Simulation summary

* Sb4O3S3 [C2, monoclinic]: PBE+D3(BJ) formation energy -0.74 eV atom⁻¹
* half-Heusler NiTiSb: PET-OMat-S (machine-learned potential) formation energy -0.50 eV atom⁻¹
* Ga2PAs [Cm]: r2SCAN formation energy -0.49 eV atom⁻¹
* Mg6S3Te2Se [P31m, trigonal]: PBEsol (remark: doubtful: it includes the strain energy of another functional's geometry) formation energy -1.14 eV atom⁻¹
* HgRuP2 [R3m]: PBE formation energy 0.12 eV atom⁻¹
* 2H-SiGe: r2SCAN (remark: doubtful: it includes the strain energy of another functional's geometry) formation energy 0.04 eV atom⁻¹
* MnNi2Co [P3m1, trigonal]: r2SCAN (remark: doubtful: it includes the strain energy of another functional's geometry) formation energy 0.17 eV atom⁻¹
* Ga2TeS [Ima2, orthorhombic]: PBEsol formation energy -0.32 eV atom⁻¹
* CdSnS2 [P-6m2, hexagonal]: PBE (remark: doubtful: it includes the strain energy of another functional's geometry) formation energy -0.31 eV atom⁻¹
* AgCaP [P-62m, hexagonal]: r2SCAN formation energy -0.87 eV atom⁻¹
* TiZr2S6 [Immm, orthorhombic]: r2SCAN (remark: doubtful: it includes the strain energy of another functional's geometry) formation energy -1.35 eV atom⁻¹
* Hg4BeSeTe4 [R3m, rhombohedral]: PET-OMAD-S (machine-learned potential) formation energy -0.14 eV atom⁻¹
* RuNiCu2 [Pmm2, orthorhombic]: MACE-MPA-0 (machine-learned potential) formation energy 0.16 eV atom⁻¹
* LaYN2 [P4/mmm, tetragonal]: revTPSS formation energy -1.50 eV atom⁻¹
* PtSn4 [Ccce, orthorhombic]: SevenNet-0 (machine-learned potential) formation energy -0.32 eV atom⁻¹
* CoAgAl2 [P4/mmm]: PET-OMat-S (machine-learned potential) formation energy -0.33 eV atom⁻¹
* NaGe3 [Pm-3m, cubic]: PBEsol formation energy 0.10 eV atom⁻¹
* WMo3C4 [Pmm2]: r2SCAN formation energy -0.21 eV atom⁻¹
* K2AuInI6 [P4/mmm, tetragonal]: r2SCAN (remark: doubtful: it includes the strain energy of another functional's geometry) formation energy -0.99 eV atom⁻¹
* Co2NCl [P3m1, trigonal]: PBEsol formation energy 0.02 eV atom⁻¹
* TiSiO4 [C2]: MACE-MPA-0 (machine-learned potential) formation energy -3.04 eV atom⁻¹
* W2S3Se [P-6m2, hexagonal], P-6m2 ordering, 15% unlike pairs: SevenNet-l3i5 (machine-learned potential) (remark: doubtful: it includes the strain energy of another functional's geometry) formation energy -0.75 eV atom⁻¹
* LuScN2 [C2/m, monoclinic]: AM05 (remark: doubtful: it includes the strain energy of another functional's geometry) formation energy -1.93 eV atom⁻¹
* TiCu [Pmma, orthorhombic]: PBE formation energy -0.07 eV atom⁻¹; vs experiment: TiCu (P4/nmm): formation enthalpy = -0.1153 eV/atom (calorimetry)
* silver indium selenide [I4/mcm, tetragonal]: PET-OMAD-S (machine-learned potential) formation energy -0.17 eV atom⁻¹; vs experiment: AgInSe2 (I-42d): formation enthalpy = -241.8 kJ/mol
* yttrium niobate [P-4m2, tetragonal]: PBE (remark: doubtful: it includes the strain energy of another functional's geometry) formation energy -3.08 eV atom⁻¹
* RbKSe3 [Cmc21]: MACE-MPA-0 (machine-learned potential) formation energy -0.82 eV atom⁻¹
* nickelskutterudite (NiAs3) [Im-3]: PBE formation energy -0.13 eV atom⁻¹
* FeCoPd2B4 [Pm]: PBE (remark: doubtful: it includes the strain energy of another functional's geometry) formation energy -0.17 eV atom⁻¹
* Ag2ClI [R-3m, rhombohedral]: PBEsol formation energy -0.36 eV atom⁻¹
* Mg7Li [P-6m2]: PBEsol formation energy -0.02 eV atom⁻¹
* SnGe2 [P6/mmm, hexagonal]: MACE-MPA-0 (machine-learned potential) formation energy 0.24 eV atom⁻¹